Simulation summary

Calculations on NHN* → N2* + H* on the N-terminated ε-TaN(10-11) surface with harmonic transition-state theory on optB88-vdW//rev-vdW-DF2 (remark: the same calculation in rev-vdW-DF2 missed its lab check on barriers) yield a decadic logarithm of the forward rate coefficient in s⁻¹ at 200 °C of -0.3, a decadic logarithm of the forward rate coefficient in s⁻¹ at 300 °C of 2.0, a decadic logarithm of the forward rate coefficient in s⁻¹ at 400 °C of 3.7 and a 300 °C reverse rate constant per site at unit coverages, log10(k/s⁻¹) of -2.2.

Calculations on gaseous WS2 (name: tungsten disulfide) with ωB97M-V//ωB97X-D3(BJ) (remark: a ground state's spin is unsure) yield an energy of the optimised cation relative to the vertically ionised molecule of -0.18 eV and a ΔE_relax (anion, neutral geometry → anion geometry) of -0.34 eV.

Calculations on a free-standing (111) film of 3 cation layers cut from cubic (Fm-3m) HfO2 (bare, held to its symmetry) with r²SCAN+rVV10 (remark: not checked against measurements; keeps its phase only while its symmetry is held; the k-mesh can miss a band edge) yield an EA (bulk band edge, mean of both faces) of 2.85 eV.

With r²SCAN-D4/SMD//B3LYP-D4, we obtain for the aqueous cleavage of the Nb-O bond of NbO(OH)2-ONbO(OH)2 (a cluster model of Nb2O5) by H3PO4 (3 further explicit waters, etchant at 1 mol/L, a path on which the metal first binds the new group) (remark: this method missed its lab check; the change with temperature is unreliable; rough, as its top isn't a saddle; the metal has fewer neighbors than in many solids, so may react far more easily than its film; the metal may hold too few waters; ωB97M-V's barriers on metals are below measured ones; forms with a further bridge, which can be much lower, were left out) a base-10 logarithm of the per-bond Eyring rate in s⁻¹ at 80 °C and an etchant concentration of 1 mol L⁻¹ of 7.0 and a base-10 logarithm of the per-bond Eyring rate in s⁻¹ at 160 °C and an etchant concentration of 1 mol L⁻¹ of 8.0.

Calculations on an In atom (bonded to 5 O; 3.80 Å from the defect) at an O vacancy (charge 0; the missing O was bonded to 1 In, 1 Ga and 2 Zn; nearest metals Ga at 1.6 Å, In at 1.7 Å, Zn at 2.4 Å, Zn at 2.5 Å and Zn at 3.5 Å) in a-In–Ga–Zn–O with cation ratio In:Ga:Zn = 4:1:1 with DFT-r2SCAN (remark: not checked against measurements; a learned potential made the glass; with the core hole its sign may differ) yield an In 1s XPS binding energy shift (initial-state approximation) referenced to the mean of all In sites in the defect-free film of 0.10 eV and an In 1s binding energy shift in the initial-state approximation, relative to the same atom without the defect of 0.01 eV.

Calculations on the gas-phase DEA channel Ni(CO)(PF3) + e⁻ → Ni(CO) + PF3⁻ with r²SCAN-D4//ωB97X-D3(BJ) (remark: not checked against measurements) yield a thermochemical onset at 0 K of 2.08 eV.

With RPBE on rescaled r²SCAN geometries, we obtain for H trapped at a vacancy of Pt in PtAl2 [Fm-3m] (H next to 2 Al, including the vacancy's formation, H taken from H2 gas, removed Pt referred to the pure element) (remark: not checked against measurements) a solution energy without ZPE correction of 3.72 eV and a ZPE-corrected solution energy (ZPE from r2SCAN) of 3.74 eV.

With DFT (LDA), we obtain for P42/nmc-phase HfO2 whose cation sites are 6.25% Sc and whose anion sites are 3.12% F (stress-free, one quasi-random Hf30Sc2O62F2 cell) (remark: the same calculation in r2SCAN+rVV10 missed its lab check) a mean static relative permittivity at constant strain of 63.1, a lowest principal static κ at fixed strain of 18.7, an intermediate principal static dielectric constant at constant strain of 72.8 and a highest principal component of the static clamped-strain permittivity of 97.9.

With r²SCAN on HSE06 geometries, we obtain for yttrium incorporated on the silicon sublattice (YSi) in β-silicon nitride [P63/m] (charge -2, spin 1/2, about Cs symmetry, nucleus: Si with 4 N at 1.70 to 1.74 Å, 5.29 Å from the atom with the most spin, mean of 2 alike) (remark: this charge is never the stable one) a spin-up minus spin-down electron count in the atom's Voronoi cell of 0.007 electrons.

Calculations on CpH adsorbed on Si-terminated tetragonal MoSi2(112) with RPBE//rev-vdW-DF2 (remark: the same calculation in rev-vdW-DF2 missed its lab check) yield an energy of adsorption (negative = exothermic) of -0.84 eV and a formation energy ΔE_f with respect to gaseous CH4 and H2 of 5.66 eV.

With rev-vdW-DF2, we obtain for the dissociation of Al(acac)I2* into Al(acac)I* and I* on Al/Ni-terminated NiAl(110) (acac: acetylacetonate) (remark: this method missed its lab check) an E_a from the adsorbed reactant of 0.22 eV and an apparent activation energy relative to the gas-phase reactant of -0.85 eV.

Calculations on gaseous NiF2⁺ (quartet, cation of: nickel difluoride) with ωB97X-D3(BJ) yield a Hirshfeld partial charge on nickel of 1.08 e, a Hirshfeld net atomic charge on each fluorine of -0.04 e, a spin population (Hirshfeld) of the nickel atom of 2.10 and a Hirshfeld spin population on each F atom of 0.45.

Calculations on an interstitial chromium atom (Cr_{i}) in silicon-I (charge +1, spin 5/2, about Td symmetry, nucleus: Si with 4 Si at 2.36 Å, 6.09 Å from the atom with the most spin, mean of 24 alike) with PBEsol on HSE06 geometries yield a spin-up minus spin-down electron count in the atom's Voronoi cell of 0.007 electrons.

With PBEsol on rescaled r²SCAN geometries, we obtain for a free-standing (11-20) nanofilm (thickness 0.73 nm) of tungsten carbide (WC) [P-6m2] (5 atomic layers, 300 K, current along [0001]) (remark: not checked against measurements; functionals differ widely on its moments) a ballistic conductance per unit width for a Fermi level shift of -0.2 eV of 3.97 G₀/nm, a ballistic conductance per unit width for a Fermi level shift of -0.1 eV of 3.64 G₀/nm, a ballistic conductance per unit width for a Fermi level shift of +0.1 eV of 6.68 G₀/nm and a ballistic conductance per unit width for a Fermi level shift of +0.2 eV of 6.93 G₀/nm.

Calculations on the reaction CH3OH* → CH3O* + H* on Si-terminated TaSi2(10-12) with rev-vdW-DF2 (remark: this method missed its lab check; the surface itself rearranges) yield an E_a from the adsorbed reactant of 0.49 eV and an apparent activation energy relative to the gas-phase reactant of -0.10 eV.

With r²SCAN+rVV10, we obtain for the previously adsorbate-free (110) face of rutile-structure TiO2 in which 2 bromine atoms take the place of each of 3.5 oxygen atoms per nm² (1.15 nm² cell) (remark: sensitive to the slab's thickness) a mean QTAIM (Bader) atomic charge in the starting surface, surface Ti subsequently bonded to 1 added Br of 2.33 e, a final-state mean Bader charge of surface titanium bonded to 1 added Br of 2.27 e, a mean d(Ti–O) of intact back bonds, pre-modification, surface Ti receiving 1 added Br of 1.961 Å and a mean Ti–O back-bond length after modification, intact back bonds of surface Ti bonded to 1 added Br of 1.973 Å.

With ωB97M-V//ωB97X-D3(BJ), we obtain for gaseous W(PF3)2 (name: bis(trifluorophosphine)tungsten) (remark: a ground state's spin is unsure) an energy of the optimised cation relative to the vertically ionised molecule of -0.67 eV.

With PBEsol ΔSCF on r²SCAN+rVV10 geometries, we obtain for an O atom (bonded to C; one of 3 alike) of intact adsorbed dicobalt hexacarbonyl tert-butylacetylene on clean RuAl(110) slab (coverage 1.00 per nm²) (remark: its lab check passed, but had no case like this; at best metastable, as a reacted form is lower) a BE(O 1s) relative to the Fermi edge with single-line experimental calibration of 532.86 eV.

Calculations on an O atom (bonded to 4 Zn; 3.73 Å from the defect) at interstitial H (charge -1; as H on metal; nearest metals Zn at 1.7 Å, Zn at 1.7 Å, Zn at 2.5 Å, Zn at 2.7 Å and Zn at 2.8 Å) in a-InZnO (In:Zn = 1:3) with HSE06 on r²SCAN geometries (remark: such values missed their lab check; a learned potential made the glass; usually not the lowest form at this charge) yield a nuclear quadrupole coupling constant C_Q of ¹⁷O of 1.54 MHz.

Calculations on Rh2Si [Pnma] with DFT-PBEsol yield a unit cell dimension a of 5.3588 Å, a b of 3.9233 Å and a c lattice constant of 7.3951 Å. Measurements on it find a = 5.41, b = 3.93, c = 7.38 Å (X-ray diffraction, on the paper's own axes).

With r²SCAN+rVV10, we obtain for a surface Mo atom (bonded to 10 Mo, and to N and C of the adsorbate; 0.1 Å above the adsorbate-free surface's top heavy atom) beside the adsorbed product of the step NMe2* → MeN=CH2* + H* (earlier: NMe2 is adsorbed alone) on clean Mo(110) (coverage 0.89 per nm²) (remark: the product may have lower forms) a length of the shortest molybdenum–molybdenum bond of 2.66 Å, a longest Mo–Mo bond of 3.20 Å, a Mo–N bond length to the adsorbate of 2.10 Å and a Mo–C bond length to the adsorbate of 2.47 Å.

With DFT-r2SCAN, we obtain for an O atom (bonded to 2 In, 1 Ga and 1 Zn; 3.85 Å from the defect) at interstitial H (charge -1; as H on metal; nearest metals Zn at 1.7 Å, Ga at 1.7 Å, Zn at 2.9 Å, Zn at 3.0 Å and In at 3.3 Å) in a-In–Ga–Zn–O with cation ratio In:Ga:Zn = 1:1:2 (remark: such values missed their lab check; a learned potential made the glass; usually not the lowest form at this charge; includes a lasting rearrangement of the glass) a nuclear quadrupole coupling constant C_Q of ¹⁷O of 2.97 MHz and an electric-field-gradient (EFG) asymmetry η of 0.53.

With rev-vdW-DF2, we obtain for the surface reaction MoO(NH2)Cl(ads) → MoO(NH2)(ads) + Cl(ads) on the Mo/N-terminated (001) plane of β-Mo2N (remark: this method missed its lab check) an E_a from the adsorbed reactant of 0.05 eV.

Calculations on the reaction O(surface) + Cl2(g) → 2 Cl(surface) + 1/2 O2(g) on initially clean monoclinic ZrO2(-111) with 5.3 O per nm² each replaced by 2 Cl (1.33 nm² cell) with RPBE//r²SCAN+rVV10 (remark: not checked against measurements; a rebuilt layer, which a real surface needn't reach) yield an average ΔE of reaction over the coverage range from zero to the present coverage of 0.07 eV.